Task: estimate the r²SCAN+U result for LaSc(BO3)2 (space group R-3).
Answer: volume 11.8 Å³/atom

Q: What does r2SCAN give for CrLiNaO$_4$ (space group Cmcm, No. 63)?
A: The volume is 12.4 Å³/atom.

Task: estimate the PBE result for ZrBH (space group P63/mmc).
Answer: volume 9.7 Å³/atom

Q: What does r²SCAN+U+rVV10 give for Co2TiO4 (space group Cmmm)?
A: The volume is 10.8 Å³/atom.

Task: estimate the HSE06 result for cesium fluorosilicate (space group Fm$\bar{3}$m, No. 225).
Answer: volume 20.4 Å³/atom
Measurements on it find a volume of 19.52 Å³/atom (diffraction).

Task: estimate the r2SCAN result for As$_2$CdSi$_2$ (space group I4$_1$/amd, No. 141).
Answer: volume 23.3 Å³/atom

Task: estimate the r2SCAN result for Cu$_4$MgSi (space group F$\bar{4}$3m, No. 216).
Answer: volume 13.1 Å³/atom

Task: estimate the PBE result for CaTi2O4 (space group Cmcm).
Answer: volume 10.9 Å³/atom
In the lab, it shows a volume of 10.87 Å³/atom (diffraction).

Q: What does r2SCAN give for As$_3$OPS$_5$ (space group Cm, No. 8)?
A: The volume is 27.4 Å³/atom.

Q: What does r²SCAN+rVV10 give for CaK$_2$S$_5$Sc$_2$ (space group Cm, No. 8)?
A: The volume is 22.4 Å³/atom.

Task: estimate the r²SCAN+rVV10 result for LiMnTe$_2$ (space group P3m1, No. 156).
Answer: volume 29.7 Å³/atom

Task: estimate the r2SCAN result for Be$_2$MnRb$_2$S$_4$ (space group C2/c, No. 15).
Answer: volume 21.5 Å³/atom

Q: What does PBE give for F$_6$GdRh (space group R$\bar{3}$, No. 148)?
A: The volume is 17.3 Å³/atom.

Q: What does r²SCAN+rVV10 give for BrI$_3$Ta (space group C2/m, No. 12)?
A: The volume is 34.6 Å³/atom.

Task: estimate the r2SCAN result for CuErSi (space group P6$_3$/mmc, No. 194).
Answer: volume 17.9 Å³/atom
Measurements on it find a volume of 17.96 Å³/atom (diffraction).

Task: estimate the PBE result for B$_2$Co$_2$Th (space group I4/mmm, No. 139).
Answer: volume 12.7 Å³/atom

Task: estimate the optB86b-vdW result for Ba2PbBi3Sb2 (space group Cmmm).
Answer: volume 32.3 Å³/atom

Q: What does r²SCAN+rVV10 give for KLaTe$_4$Th (space group I2$_1$2$_1$2$_1$, No. 24)?
A: The volume is 32.6 Å³/atom.

Task: estimate the r2SCAN result for CsKNiP$_2$ (space group Cmcm, No. 63).
Answer: volume 26.5 Å³/atom

Q: What does PBE give for Pr3Ni4Ge4 (space group Immm)?
A: The volume is 19.1 Å³/atom.

Q: What does r²SCAN+rVV10 give for Fe2SeS3 (space group Pm)?
A: The volume is 14.1 Å³/atom.

Task: estimate the PBE result for AlLi$_7$Si (space group P3m1, No. 156).
Answer: volume 15.8 Å³/atom

Task: estimate the r²SCAN+rVV10 result for AgCoS$_2$ (space group R$\bar{3}$m, No. 166).
Answer: volume 16.9 Å³/atom

Q: What does r2SCAN give for Li4CuCl5 (space group P2/m)?
A: The volume is 17.3 Å³/atom.